DFT results

Task: estimate the r²SCAN result for a sheet of WSTe (remark: doubtful).
Answer: ionization potential (IP) 5.9 eV

Experimentally, the (110) surface of ZnS (F-43m) has an ionisation energy of 7.5 eV ((110) face, photoemission).
Q: What does GGA-PBEsol give for the (110) surface of sphalerite (zinc sulfide) (11.4 Å thick film)?
A: The ionization potential (IP) is 6.0 eV.

Task: estimate the GGA-PBE result for the (100) surface of SnMgO2 (space group P4/nmm) (6.2 Å film).
Answer: ionization potential (IP) 5.5 eV

Q: What does HSE03 give for the (11-20) surface of In2CS (space group P3m1) (5.7 Å film)?
A: The ionization potential (IP) is 5.0 eV.

Q: What does HSE06@PBE give for the (110) surface of LaOS (space group Cmce, No. 64) (10.7 Å thick film)?
A: The ionization potential (IP) is 4.2 eV.

Task: estimate the PBE+D3 result for the (11$\bar{2}$0) surface of CdMgSe$_{5}$Zn$_{3}$ (space group R3m, No. 160) (4.1 Å thick film).
Answer: ionization potential (IP) 5.9 eV

Task: estimate the GGA-PBE result for the (10$\bar{1}$0) surface of 2H-silicon carbide (space group P6$_{3}$mc, No. 186) (hydrogen-terminated film, 10.7 Å thick).
Answer: ionization potential (IP) 5.0 eV

Q: What does rSCAN give for the (10$\bar{1}$0) surface of NaSbSn (space group P6$_{3}$mc, No. 186) (3.7 Å thick film)?
A: The ionization potential (IP) is 4.8 eV.

Q: What does GGA-PBEsol give for the (010) surface of karrooite (magnesium dititanate) (9.8 Å thick film)?
A: The ionization potential (IP) is 7.6 eV.

Task: estimate the HSE result for a 2D sheet of CdI2-type hafnium disulfide (layer count 2).
Answer: ionization potential (IP) 6.9 eV

When AlN (P63mc) is measured, the ionisation energy is 9.5 eV (air-exposed epitaxial film, unchanged after sputter and anneal, synchrotron ARUPS).
Q: What does LAK give for the (110) surface of AlN (space group Fm-3m) (4.3 Å film)?
A: The ionization potential (IP) is 4.4 eV.

Q: What does RPBE+D3(BJ) give for a (110)-oriented film of indium arsenide (around 9 Å in thickness)?
A: The ionization potential (IP) is 4.8 eV.